DFT results

| Formula | Symmetry | System | Theory | Result | experiment |
|---|---|---|---|---|---|
| Li2BeGeO4 | I-4, No. 82 | (100) surface plane | DFT-r2SCAN | surface energy 1.47 J m⁻² | - |
| BaSrLuBiO6 | Pc | (010) surface | r²SCAN+rVV10 | surface energy 1.44 J m⁻² | - |
| Rb2KFeF6 | Fm-3m, No. 225 | - | r²SCAN+U | bulk modulus B0 42 GPa | - |
| monazite-type bismuth phosphate | P21/c, No. 14 | - | DFT-r2SCAN | rigidity modulus 49 GPa; Young's modulus 128 GPa | - |
| CoGa15Si8Te8 | C2 | - | r²SCAN+rVV10 | rigidity modulus 34 GPa; Young's modulus 85 GPa | - |
| Ca3PtZn2 | Pnma, No. 62 | - | DFT-r2SCAN | crystal density 4.77 g/cm^3; decomposition energy ΔEd (compound minus competing phases) 30 meV/atom; energy of cohesion 3.02 eV atom⁻¹; density of states at the Fermi energy 0.63 per eV per atom | - |
| Cd2AsCl2 | P21/c | - | r²SCAN+rVV10 | crystal density 4.83 g/cm^3; decomposition energy ΔEd (compound minus competing phases) 3 meV/atom; energy of cohesion 2.58 eV atom⁻¹ | - |
| Ag2CdSiTeSe3 | Cm | interstitial Al | the study of a defect (r²SCAN+rVV10, against HSE06's band edges) | energy of formation of the defect with the Fermi energy at the gap centre, in the growth limit that favours it 3.05 eV; formation energy of the interstitial with the Fermi level at midgap, referenced to the pure element 1.52 eV | - |
| PdSnSe2 | C2/m, No. 12 | - | r²SCAN+rVV10 | crystal density 6.88 g/cm^3; decomposition energy ΔEd (compound minus competing phases) 174 meV/atom; energy of cohesion 3.62 eV atom⁻¹; density of states at the Fermi energy 0.30 per eV per atom | - |
| TiAl2Si | I-4m2, No. 119 | - | DFT-r2SCAN | rigidity modulus 103 GPa; Young's modulus 244 GPa | - |
| 4H-tin disulfide | - | cobalt incorporated on the tin sublattice (Co_Sn) | the study of a defect (r²SCAN+rVV10, against HSE06's band edges) | energy of formation of the defect with the Fermi energy at the gap centre, in the growth limit that favours it 1.08 eV | - |
| cubic Laves phase NbCo2 | - | - | DFT-r2SCAN | volume 13.0 A^3/atom | volume = 12.95 Å³/atom (diffraction) |